cubic C6 K2 N6 Os1 Zn1 (#225) was studied in DD-r²SCANH, where its calculated smallest valence-to-conduction band gap at the same k-point equals 6.681 eV and its median optical transition energy equals 10.71 eV.
Rh (P63/mmc) (+1% biaxial strain in the (0001) plane) was studied in r²SCAN+SOC, where its average DOS within approximately ±0.2 eV of the Fermi level equals 1.476 states/eV per atom, its Fermi-surface average of vF equals 4.046 10⁵ m/s, its E_strained − E_unstrained equals 4.827 meV/atom and its average in-plane stress (tensile positive) equals 5.303 GPa.
Within HSE, chalcostibite copper antimony disulphide (+1% uniaxial strain along [001]) is found to have a calculated bandgap energy of 1.6 eV. Experimentally, unstrained CuSbS2 (Pnma) has a band gap of 1.5 eV (approximate).
Sc2HfCu (P4/mmm) (+1% uniaxial strain along [001]) was studied in MACE-MPA-0 (machine-learned potential) (remark: without LO-TO splitting), where its ω_max(Γ) equals 169 cm-1.
Within MACE-MPA-0 (machine-learned potential), cubic H1 K3 O4 Se1 (#215) is found to have a Hill-averaged shear modulus GH of 11.78 GPa, an E_VRH of 29.05 GPa, an elastic stiffness constant C11 of 34.39 GPa, an elastic stiffness constant C12 of 10.04 GPa, an elastic stiffness constant C44 of 11.52 GPa and a ν (Hill average) of 0.233.
Within PET-OMat-S (machine-learned potential), cubic Au1 Cu4 Hf1 (#216) is found to have a formation energy from the elements of -0.3 eV per atom.
orthorhombic As2 S1 Sc3 (#71) was studied in PET-MAD-S 1.6 (machine-learned potential), where its Hill-averaged shear modulus GH equals 58.66 GPa, its E_VRH equals 143.2 GPa, its ν (Hill average) equals 0.221, its polycrystalline longitudinal elastic wave velocity vl equals 6.051 km/s, its shear sound speed (polycrystalline) equals 3.623 km/s and its Debye temperature ΘD from the average sound velocity equals 442.5 K.
Within HSE, monoclinic Cu2 Ge1 Hg1 S1 Se1 Te2 (#8) (-2.4% uniaxial strain along [001]) is found to have an E_strained − E_unstrained of 3.110 meV/atom and a uniaxial stress (tension positive) of -1.595 GPa.
CdInPSe (R3m) was studied in GGA-PBEsol, where its calculated smallest valence-to-conduction band gap at the same k-point equals 0.454 eV.
Within GGA-PBEsol, L12 Pt3Pb (#221) is found to have an atomic volume of 17 Å^3/atom. In the lab, it shows a volume of 16.71 Å³/atom (diffraction).
Within PET-OMAD-S (machine-learned potential), hexagonal In3 Li1 Sc3 Si2 (#189) is found to have a compression modulus of 77 GPa.
trigonal Hf2 N4 V1 Zr1 (#156) was studied in HSE, where its average DOS within approximately ±0.2 eV of the Fermi level equals 0.330 states/eV per atom.
CdZn4S5 (R3m) was studied in revPBE0+SOC, where its calculated smallest valence-to-conduction band gap at the same k-point equals 3.508 eV. In the lab, CdZn4S5 (alloy, F-43m) shows a band gap of 3.25 eV (film, 190 nm, optical absorption).
trigonal S1 Se1 Te2 Ti2 (#156) was studied in HSEsol, where its average DOS within approximately ±0.2 eV of the Fermi level equals 0.265 states/eV per atom.
Within r²SCAN, monoclinic Au2 Cl1 Cs1 H1 Rb3 (#6) is found to have a largest normal-mode wavenumber at the simulation cell's Brillouin-zone center of 482.0 cm-1 and an energy relative to the composition-weighted average of Cs4Au2HCl and Rb4Au2HCl in their P2/m forms of 1.331 meV/atom.
Within r²SCAN, lonsdaleite elemental silicon (+2% biaxial strain in the (11-20) plane) is found to have a lowest optical phonon frequency at Γ (imaginary shown as negative) of 115.8 cm-1.
tetragonal lead(II) titanate (+0.75% shear strain between [001] and [100]) was studied in HSE, where its calculated smallest valence-to-conduction band gap at the same k-point equals 4.008 eV.
Within r²SCAN, InAlN2 (R3m) (+3% biaxial strain in the (10-10) plane, other dimensions held) is found to have a calculated smallest valence-to-conduction band gap at the same k-point of 0.900 eV. Experimentally, Al0.5In0.5N (alloy, wurtzite, P63mc) has an optical gap of 2.56 eV (film, sputtered on sapphire, degenerate n-type 10^20-10^21 cm-3, Burstein-Moss shifted).
trigonal Ge7 Sn1 (#156) was studied in GGA-PBEsol, where its formation energy from the elements equals 0.0 eV per atom.
Within GGA-PBEsol, orthorhombic Mg1 Te4 Zn3 (#25) is found to have a formation energy from the elements of -0.5 eV per atom.
Within LAK, IrIn2 (P4/mmm) is found to have an average DOS within approximately ±0.2 eV of the Fermi level of 0.258 states/eV per atom and a Fermi-surface average of vF of 8.577 10⁵ m/s.
orthorhombic Co1 Cu1 Pt1 (#44) was studied in OFR2, where its average DOS within approximately ±0.2 eV of the Fermi level equals 0.976 states/eV per atom, its Fermi-surface average of vF equals 2.957 10⁵ m/s, its spin polarization near EF equals -67.31 % and its largest on-site spin moment equals 1.852 μB.
Within ωB97X, tetragonal Al3 Ga1 N4 (#115) (-1% biaxial strain in the (100) plane) is found to have a calculated bandgap energy of 9.6 eV. In experiments on Al0.75Ga0.25N (alloy, wurtzite, P63mc), the band gap is 5.25 eV (film, 300 K, deep-UV photoluminescence).
monoclinic Ga2 In1 P2 Sb1 (#8) was studied in r²SCAN, where its conduction-band effective mass equals 0.08 m_0.